crystal, space group, system, experimental value, theory, remark, result
ZrSSe, #156, -, -, PBE+D3(BJ), -, heat of formation -1.5 eV atom⁻¹
BaSrZrNbO6, F-43m, "neutral Ba vacancy, 40-atom cell", -, GGA-PBEsol, doubtful, electronic density of states near the Fermi level (within about 0.4 eV) 0.154 states/eV per atom
ordered In₀.₂₅Ga₀.₇₅Se, #156, "neutral Se vacancy (V_{Se}) (site 2 of 4), calculated in a cell of 32 atoms", -, HSE06@PBE, -, calculated E_gap (HOMO-LUMO) 0.616 eV
GeC, #187, "two-dimensional crystal, 2-layer", -, HSE06@PBE, -, calculated minimum direct band gap 2.385 eV
ZnGeBr₆, #146, "two-dimensional crystal, 3-layer", -, PBE+D3(BJ), doubtful, conduction band minimum below the vacuum level 5.5 eV
In₃Se₂S, #8, -, -, PBE+D3(BJ), -, heat of formation -0.5 eV atom⁻¹
KNaH2, P4/mmm, -, -, GGA-PBEsol, -, density 1.457 g/cc; ⟨dNN⟩ 2.630 Å; average distance from Na to its 6 nearest neighbors 2.634 Å; average distance from K to its 6 nearest neighbors 2.634 Å
Ti₄O₅(100) surface, #87, t_film = 10.0 Å, -, GGA-PBE, -, ⟨dNN⟩ 2.000 Å; film thickness measured between the outermost atomic centers 9.175 Å; minimum atomic pair distance r_min 1.897 Å
LiOH, #129, "Pb substitutional on Li (Pb_{Li}), biaxial ε∥ = -1% on (001), doping level 1/8", -, PBE+D3(BJ), -, substitution energy 6.3 eV
ordered InAl₀.₅Ga₀.₅O₃, #8, -, -, LDA, doubtful, reciprocal of the direction-averaged inverse hole effective mass 1.977 m0
Sn2PtS4Se2, P-3m1, "Br substituting for S (next to 3 Sn), 1 in 16", -, SevenNet-l3i5 (machine-learned potential), doubtful: it includes the strain energy of another functional's geometry, substitution energy -0.5 eV
c-In₂O₃, -, "neutral In vacancy (V_{In}) (site 1 of 2), calculated in a cell of 40 atoms", -, GGA-PBEsol, -, cell spin magnetic moment 2.999 Bohr magnetons; highest spin moment of any atom 0.254 Bohr magnetons
ordered InSe₀.₅S₀.₅, #164, "two-dimensional crystal, layer count 1", -, PBE+D3(BJ), doubtful, ionization potential (IP) 6.3 eV
NiNbO₄(001) surface, #13, t_film = 9.9 Å, -, HSE, -, highest spin moment of any atom 0.919 Bohr magnetons
LiNbO3-type GaFeO3, R3c, -, "GaFeO3 (Pna21): ordered moment = 3.9 μB (for Fe, Fe1 site)", GGA-PBE, not the ground state, highest spin moment of any atom 4.029 Bohr magnetons
ordered Hf₀.₅Zr₀.₅O₂, #65, -, -, r²SCAN, -, heat of formation -3.8 eV atom⁻¹